Ti$_{3}$CuPt$_{2}$ [P4/mmm, tetragonal] | PBEsol | atomic volume: 14.6 Å3/atom
BaMgGe [Pnma, orthorhombic] | MACE-MPA-0 (machine-learned potential) | atomic volume: 29.1 Å3/atom; vs experiment: BaMgGe (P4/nmm): volume 28.42 Å³/atom (diffraction)
HfTaGe [Pnma, orthorhombic] | MACE-MPA-0 (machine-learned potential) | atomic volume: 18.0 Å3/atom
ordered LaRuSn$_{0.5}$Si$_{0.5}$ [P4mm, tetragonal] | PBEsol | atomic volume: 22.5 Å3/atom
HfTa$_{3}$WC$_{5}$ [I4mm, tetragonal] | PET-OMat-S (machine-learned potential) | atomic volume: 11.3 Å3/atom
W4Rh5Zn [P4/mmm] | PBEsol | atomic volume: 14.2 Å3/atom
MnFe$_{5}$Ni$_{4}$ [Pmmm, orthorhombic] | MEAM (force field) | atomic volume: 11.6 Å3/atom
TiTlSn [P2$_{1}$/m, monoclinic] | r2SCAN | atomic volume: 24.4 Å3/atom
ordered In$_{0.5}$Ga$_{0.5}$Te$_{0.5}$S$_{0.5}$ [Ima2, orthorhombic] | optB88-vdW | atomic volume: 27.6 Å3/atom
TaNb$_{3}$Pt$_{5}$ [Imm2, orthorhombic] | PBEsol | atomic volume: 16.0 Å3/atom
CdHgSiSe$_{4}$ [I$\bar{4}$, tetragonal] | r2SCAN | atomic volume: 26.5 Å3/atom
Pd$_{7}$Al$_{3}$ [C2/m, monoclinic] | MEAM (force field) | atomic volume: 13.8 Å3/atom